Calculated properties

With r²SCAN, we obtain for rhombohedral Pd3HfSe5 (space group R3) a bulk modulus of 84 GPa.

Calculations on L12 Fe3Ga (space group Pm-3m) (-1% equibiaxial strain in (001)) with r²SCAN yield a lowest optical phonon at the zone centre (negative if imaginary) of 198.8 cm⁻¹.

In the lab, Pd2Si (P-62m) shows a band gap of 0 eV (a metal, no gap). With MN15-L, we obtain for tetragonal Pd2Si (palladium silicide) (space group P4/nmm) a calculated band gap of 0.00 eV.

With r2SCAN-L, we obtain for In4AlP5 (space group Imm2) a hole mass (harmonic mean over directions) of 0.234 m_e.

With mBEEF, we obtain for cubic LiScCuAl (space group F-43m) a density of states within about 0.2 eV of the Fermi level of 0.139 states/eV per atom.

With HSEsol, we obtain for tetragonal Zn5Cu4 (space group I4/mmm) (under 4 GPa pressure) a volume of 12.3 Å³ per atom.

With AM05, we obtain for monoclinic CdZn5STe3Se2 (space group Cm) a formation energy of -0.50 eV per atom.

Calculations on BSeF (space group Amm2) (on the lattice of BSF) with rVV10 yield a lowest optical phonon at the zone centre (negative if imaginary) of 93.46 cm⁻¹.

Calculations on orthorhombic TiSSe (space group Pmn21) with r2SCAN+rVV10 (remark: without LO-TO splitting) yield a highest zone-center phonon frequency of 371 cm⁻¹.

Calculations on monoclinic AlSiTe3 (space group C2/m) (+0.5% equibiaxial strain in (001)) with rVV10 yield an energy relative to the unstrained cell of 0.514 meV/atom and a mean in-plane stress, positive in tension of 0.541 GPa.

In experiments on Nb (Im-3m), the volume is 18.56 Å³/atom (diffraction). Calculations on orthorhombic Nb (niobium) (space group Fddd) with HSE yield a volume of 18.2 Å³ per atom.

Calculations on hexagonal RuGe (space group P6/mmm) (at the lattice parameters of FeGe) with MACE-MPA-0 (machine-learned potential) yield a lowest optical phonon at the zone centre (negative if imaginary) of 36.72 cm⁻¹.